DFT-PBE gives PdErGe (P-62m) a ρ of 9.93 g cm⁻³, an energy above the convex hull of competing phases of 80 meV per atom and a DOS at E_F of 0.34 per eV per atom.

DFT-r2SCAN gives RhLu4LiSi4 (P21/m) a mean atomic volume of 18.6 A^3/atom.

r2SCAN+U predicts that CoO (R-3m) has a mean atomic volume of 11.5 A^3/atom. As measured, CoO (Fm-3m) has a volume of 9.68 Å³/atom (diffraction).

DFT-r2SCAN predicts that Zn2Ag3Mn2La12 (Immm) has a formation energy of -0.07 eV per atom.